Simulation summary

Task: estimate the DFT-r2SCAN result for orthorhombic Rh3Pt4 (Immm, No. 71).
Answer: cell volume per atom 14.7 Å³ per atom

Task: estimate the DFT-r2SCAN result for monoclinic Y2Sc3Pd2 (C2/m, No. 12).
Answer: cell volume per atom 23.7 Å³ per atom

Q: What does DFT-r2SCAN give for monoclinic Sr2Fe2As2N (C2/m, No. 12)?
A: The cell volume per atom is 19.8 Å³ per atom.

Q: What does r²SCAN+rVV10 give for monoclinic CsAlP2Se4S3 (C2, No. 5)?
A: The cell volume per atom is 26.9 Å³ per atom.

Q: What does DFT-r2SCAN give for monoclinic Ni3IrGa (P21/c, No. 14)?
A: The cell volume per atom is 11.9 Å³ per atom.

Q: What does r²SCAN+U give for trigonal PbFePuO6 (P-31c, No. 163)?
A: The cell volume per atom is 14.7 Å³ per atom.

Task: estimate the DFT-r2SCAN result for rhombohedral Ti5N3H2 (R-3m, No. 166).
Answer: cell volume per atom 9.4 Å³ per atom

Q: What does DFT-r2SCAN give for La2MgIr4Sb3 (P-4m2)?
A: The cell volume per atom is 21.2 Å³ per atom.

Q: What does DFT-r2SCAN give for hexagonal Ca3Mg3In2Ga (P-62m, No. 189)?
A: The cell volume per atom is 26.3 Å³ per atom.

Q: What does DFT-r2SCAN give for orthorhombic Ca2PtSi (Amm2, No. 38)?
A: The cell volume per atom is 24.5 Å³ per atom.

Q: What does DFT-r2SCAN give for Sc12Ni5Sb (Immm)?
A: The cell volume per atom is 19.7 Å³ per atom.

Q: What does DFT-r2SCAN give for orthorhombic Ta2FeNi (Amm2, No. 38)?
A: The cell volume per atom is 14.2 Å³ per atom.

Task: estimate the r²SCAN+U+rVV10 result for AgCo2F12 (P-1).
Answer: cell volume per atom 12.1 Å³ per atom

Q: What does DFT-r2SCAN give for orthorhombic Mg8Au3Sn2 (Cmmm, No. 65)?
A: The cell volume per atom is 22.3 Å³ per atom.

Q: What does DFT-r2SCAN give for tetragonal TaNbMoRh (P4mm, No. 99)?
A: The cell volume per atom is 16.3 Å³ per atom.

Q: What does DFT-r2SCAN give for orthorhombic ScCoSi2 (Pnma, No. 62)?
A: The cell volume per atom is 13.8 Å³ per atom.

Task: estimate the DFT-r2SCAN result for Pd8Te (I4/mmm).
Answer: cell volume per atom 15.6 Å³ per atom

Q: What does DFT-r2SCAN give for Ca2Mg12In7 (P-3)?
A: The cell volume per atom is 24.0 Å³ per atom.

Q: What does DFT-r2SCAN give for Pb2GaAlS5 (Cmc21)?
A: The cell volume per atom is 22.5 Å³ per atom.

Task: estimate the DFT-r2SCAN result for Cs2RbPbF6 (R-3m).
Answer: cell volume per atom 24.4 Å³ per atom

Task: estimate the DFT-r2SCAN result for monoclinic Pr2B5 (C2/c, No. 15).
Answer: cell volume per atom 14.0 Å³ per atom
Experiment gives it a volume of 13.57 Å³/atom (diffraction).

Task: estimate the r²SCAN+rVV10 result for orthorhombic AlH2Cl3 (Cmcm, No. 63).
Answer: cell volume per atom 19.7 Å³ per atom

Q: What does DFT-r2SCAN give for tetragonal OsBe3 (I4/mmm, No. 139)?
A: The cell volume per atom is 9.5 Å³ per atom.

Task: estimate the r²SCAN+rVV10 result for monoclinic CrPSe2S2 (C2/m, No. 12).
Answer: cell volume per atom 21.9 Å³ per atom

Q: What does DFT-r2SCAN give for rhombohedral CrHf3Se6 (R-3, No. 148)?
A: The cell volume per atom is 23.1 Å³ per atom.

Task: estimate the DFT-r2SCAN result for HfVCo4 (F-43m).
Answer: cell volume per atom 12.9 Å³ per atom

Q: What does r²SCAN+rVV10 give for rhombohedral CsLaIn2Br6 (R3, No. 146)?
A: The cell volume per atom is 39.1 Å³ per atom.

Task: estimate the r²SCAN+rVV10 result for monoclinic Rb3CuMg2Cl9 (C2/m, No. 12).
Answer: cell volume per atom 24.1 Å³ per atom

Q: What does DFT-r2SCAN give for Zr2CoGe (P21/m)?
A: The cell volume per atom is 17.9 Å³ per atom.

Task: estimate the DFT-r2SCAN result for triclinic Ba6Mg11F34 (P-1, No. 2).
Answer: cell volume per atom 13.2 Å³ per atom
As measured, Ba6Mg11F34 (P-1) has a volume of 13.25 Å³/atom (diffraction).

Q: What does DFT-r2SCAN give for monoclinic Hf2Al6Si (C2/m, No. 12)?
A: The cell volume per atom is 16.9 Å³ per atom.

Task: estimate the DFT-r2SCAN result for rhombohedral ordered Ba0.8Sr0.2H2 (R-3m, No. 166).
Answer: cell volume per atom 20.3 Å³ per atom